α-Sr | B3LYP | elastic constant C33: 12.9 GPa | elastic constant C44: 4.4 GPa | elastic constant C66: 4.4 GPa [lab value: C44 9.9 GPa (from measured phonon spectra)]
SiI₄ [Pa3̄] | BEEF-vdW | formation energy: -0.38 eV per atom [lab value: formation enthalpy -45.3 kcal/mol, or -0.393 eV/atom (298 K)]